Simulation summary

* HfCoPt6 (P4/mmm): PBEsol theoretical band gap 0.0 eV
* 1T-PtSe2, +2.4% biaxial strain parallel to (0001): optB88-vdW (remark: doubtful: it relaxed to a cell whose proportions differ from the given one's by over 8%; without LO-TO splitting) highest phonon wavenumber at q = 0 (without LO–TO splitting) 208 cm⁻¹
* ScYAl2O6 (P-3m1): LDA me* 0.44 m0
* Sc3Ga3WO12 (R3), in the In3Ga3WO12 lattice: PBE theoretical band gap 3.3 eV
* CrMoO6 (Pm), in the WMoO6 lattice: LDA+U (remark: doubtful) theoretical band gap 0.8 eV
* ordered NiGe0.25Si0.75 (R3), -1.2% biaxial strain parallel to (0001): r2SCAN V/N 11 Å³ per atom
* TaReTe4 (P-3m1), under 6 GPa: rev-vdW-DF2 V/N 23 Å³ per atom
* gamma-CuBr: GFN1-xTB (tight binding) V/N 25 Å³ per atom; vs measured: volume = 23.09 Å³/atom (diffraction)